We ran r2SCAN+rVV10 on La4Bi2AsP [P2/m] and found that its volume is 32.2 Å³ per atom.
When the calcium palladium aluminum oxide Ca2PdAlO6 [P21/c] is calculated with DFT (r2SCAN), the volume is 10.7 Å³ per atom.
We ran DFT (r2SCAN) on the cesium strontium zinc fluoride Cs2SrZn3F12 [R-3m] and found that its volume is 16.1 Å³ per atom.
We ran DFT (r2SCAN) on Hf4CoSi [P4/mcc] and found that its volume is 18.2 Å³ per atom.
We ran r2SCAN+rVV10 on the potassium neptunium chloride K3NpCl6 [P21/c] and found that its volume is 31.1 Å³ per atom.
When the yttrium scandium selenide YSc4Se5 [Immm] is calculated with DFT (r2SCAN), the volume is 21.1 Å³ per atom.
We ran DFT (r2SCAN) on V4GaC2Sb [P-6m2] and found that its volume is 12.7 Å³ per atom.
We ran DFT (r2SCAN) on the dysprosium ruthenium phosphide DyRu2P2 [I4/mmm] and found that its volume is 15.5 Å³ per atom.
We ran DFT (r2SCAN) on intermetallic BaAgAu2Sn [I-4m2] and found that its volume is 25.3 Å³ per atom.
When KTcBr6Cl [P1] is calculated with r2SCAN+rVV10, the volume is 32.2 Å³ per atom.
When Cu6ZnFe2Sn3S12 [I-4] is calculated with DFT (r2SCAN), the volume is 19.8 Å³ per atom.
We ran DFT (r2SCAN) on the cesium rubidium fluoride CsRb4F5 [C2/m] and found that its volume is 23.3 Å³ per atom.
When Fe(PO4)F [C2/c] is calculated with r2SCAN+U, the volume is 12.2 Å³ per atom.
When intermetallic Au2PtIn [P4/mmm] is calculated with DFT (r2SCAN), the volume is 17.5 Å³ per atom.
When LiAg4Cl7 [Cm] is calculated with DFT (r2SCAN), the volume is 22.5 Å³ per atom.
When intermetallic Sr3Ca3Zn4 [Amm2] is calculated with DFT (r2SCAN), the volume is 32.1 Å³ per atom.
When C34H42Cl2N2 [P-1] is calculated with r2SCAN+rVV10, the volume is 8.5 Å³ per atom.
We ran DFT (r2SCAN) on intermetallic NiCu4Au5 [P4/mmm] and found that its volume is 14.4 Å³ per atom.
We ran DFT (r2SCAN) on intermetallic La3Mg [Pm-3m] and found that its volume is 33.8 Å³ per atom.
We ran DFT (r2SCAN) on the indium chromium selenide InCr4Se8 [F-43m] and found that its volume is 22.9 Å³ per atom.
When SrAgSCl [R-3m] is calculated with r2SCAN+rVV10, the volume is 24.8 Å³ per atom.
We ran DFT (r2SCAN) on intermetallic Nb5In [Cmmm] and found that its volume is 18.5 Å³ per atom.
In experiments on LiInSiO4 (Pnma), the volume is 11.02 Å³/atom (293 K, diffraction). We ran DFT (r2SCAN) on olivine-type LiInSiO4 and found that its volume is 11.0 Å³ per atom.
We ran r2SCAN+rVV10 on AgAsS3 [Pnma] and found that its volume is 24.3 Å³ per atom.